Computed values

Task: estimate the r²SCAN result for SrGa₂As₂ (space group P2/m).
Answer: volume 24.4 Å³/atom

Task: estimate the HSE result for LuAcO₃ (space group Imma).
Answer: volume 15.4 Å³/atom

Task: estimate the GGA-PBE result for TlBa₂NbO₆ (space group Fm3̄m).
Answer: volume 15.4 Å³/atom

Q: What does r2SCAN+rVV10 give for TlGaTe2 (space group I4/mcm)?
A: The volume is 30.8 Å³/atom.
In the lab, it shows a volume of 30.48 Å³/atom (diffraction).

Q: What does r²SCAN give for TiMoBe4 (space group F-43m)?
A: The volume is 10.6 Å³/atom.

Task: estimate the r²SCAN result for Zr3TaMoC5 (space group R3m).
Answer: volume 12.0 Å³/atom

Task: estimate the r2SCAN+U result for orthorhombic BiCrO₃.
Answer: volume 11.7 Å³/atom
When BiCrO3 (C2/c) is measured, the volume is 11.77 Å³/atom (80 K, diffraction).

Task: estimate the GGA-PBE result for Mg₃Zr₂Sb₃ (space group P6₃/mcm).
Answer: volume 23.9 Å³/atom

Task: estimate the r²SCAN result for Rb₄Au₄CdTl (space group C2/m).
Answer: volume 36.0 Å³/atom

Task: estimate the r2SCAN+U result for KFeSb₂O₅ (space group C2).
Answer: volume 20.6 Å³/atom

Q: What does r2SCAN+U give for FeScO₃ (space group P6₃/mmc)?
A: The volume is 11.3 Å³/atom.

Q: What does r2SCANh give for Y4CdS7 (space group Cm)?
A: The volume is 22.6 Å³/atom.

Q: What does r²SCAN give for CaInGe (space group P6₃/mmc)?
A: The volume is 25.3 Å³/atom.

Q: What does r²SCAN give for CaMnGe (space group P4/nmm)?
A: The volume is 21.4 Å³/atom.
Measurements on it find a volume of 21.53 Å³/atom (diffraction).

Q: What does r2SCANh give for TlAsO4 (space group I41/a)?
A: The volume is 11.6 Å³/atom.

Q: What does r²SCAN give for YCoGa₂ (space group Cmmm)?
A: The volume is 17.7 Å³/atom.